SiC [No. 44], under 4 GPa
functional: PET-MAD-S 1.6 (machine-learned potential)
remark: without LO-TO splitting
top optical phonon: 909 cm-1
experiment: SiC (3-layer polytype, F-43m) at ambient pressure: highest zone-centre phonon = 795 cm⁻¹ (Raman)

BiPO4 [No. 63], under 6 GPa
functional: r2SCAN
lattice constant a: 6.883 Å
lattice constant b: 6.258 Å
lattice constant c: 7.047 Å
density: 6.652 g/cm³
mean distance to the nearest neighbour: 1.670 Å
shortest distance from O to its first shell of neighbours: 1.531 Å
experiment: BiPO4 (P21/m) at ambient pressure: density = 6.323 g/cm³

Ag2GaBSSe3 [No. 1], under biaxial strain of -1% in the (001) plane
functional: PBEsol
remark: doubtful
mean electronic relative permittivity: 9.235
long-wavelength refractive index (mean over directions): 3.039

In3PAsSb [No. 21]
functional: PET-OMat-S (machine-learned potential)
shear modulus (Hill average): 24.44 GPa
Young's modulus (Hill average): 62.27 GPa
Poisson's ratio (Hill average): 0.274
Vickers hardness (empirical estimate): 3.691 GPa
longitudinal speed of sound in a polycrystal: 3.903 km/s
transverse speed of sound in a polycrystal: 2.178 km/s

Ca-Cu-Sn compound CaCu2Sn2 [No. 12]
functional: PBEsol
elastic Debye temperature: 263.2 K

Hf2CSn MAX phase, +2.25% [1-100]/[0001] shear strain
functional: r2SCAN
density of states within about 0.2 eV of the Fermi level: 0.356 states/eV per atom
energy relative to the unstrained cell: 2.967 meV/atom
shear stress: 2.391 GPa

Mg-La-Ag compound Mg4LaAg [No. 123]
functional: r2SCAN
lattice constant a: 3.403 Å
lattice constant c: 12.21 Å
density: 4.040 g/cm³
mean distance to the nearest neighbour: 3.045 Å

Rb2SiP2 [No. 72]
functional: r2SCAN
density: 2.900 g/cm³
mean distance to the nearest neighbour: 2.734 Å
lattice constant a: 7.176 Å
lattice constant b: 13.55 Å
lattice constant c: 6.147 Å
mean distance from the Rb site to its 10 nearest neighbours: 3.588 Å